DFT results

We ran r2SCAN+rVV10 on C2OY6 (space group C2/m, #12) and found that its volume per atom is 21.8 Å3/atom. We ran r2SCAN on NbPRu (space group Pnma, #62) and found that its volume per atom is 14.1 Å3/atom. We ran r2SCAN on a random alloy of Ga1.875Y0.125Se3 (space group Cc) and found that its volume per atom is 25.8 Å3/atom. When SrSi7P10 (space group P1) is calculated with r2SCAN, the volume per atom is 20.4 Å3/atom. We ran r2SCAN on a random alloy of In0.633Sc0.367N (space group P6_3mc, #186) and found that its volume per atom is 15.1 Å3/atom. When a random alloy of Te0.747S0.253 (space group P3_121, #152) is calculated with r2SCAN+rVV10, the volume per atom is 32.0 Å3/atom. When AsNi2S2 (space group P6_3/mmc, #194) is calculated with r2SCAN+rVV10, the volume per atom is 15.1 Å3/atom. We ran r2SCAN on a random alloy of Ru0.5Re0.5 (space group P63/mmc) and found that its volume per atom is 14.1 Å3/atom. When a random alloy of Ir0.746Pd0.254 (space group Fm-3m) is calculated with r2SCAN, the volume per atom is 14.3 Å3/atom. We ran r2SCAN on MgO3Sn2 (space group Pnma, #62) and found that its volume per atom is 15.7 Å3/atom. We ran r2SCAN+rVV10 on a random alloy of CdSe0.1Te0.9 (space group P6_3mc, #186) and found that its volume per atom is 34.0 Å3/atom. When a random alloy of Mn3Ni0.5Cu0.5N (space group Pm-3m, #221) is calculated with r2SCAN, the volume per atom is 11.9 Å3/atom. When a random alloy of ScSb0.233As0.767 (space group Fm-3m, #225) is calculated with r2SCAN+rVV10, the volume per atom is 21.4 Å3/atom. We ran r2SCAN+rVV10 on CaZnAsCl (space group R-3m) and found that its volume per atom is 23.0 Å3/atom. When BN (space group F-43m, #216) is calculated with r2SCAN, the volume per atom is 5.9 Å3/atom. In the lab, it shows a volume of 5.91 Å³/atom (diffraction). We ran r2SCAN+rVV10 on stannite Ag2CdS4Sn and found that its volume per atom is 24.2 Å3/atom.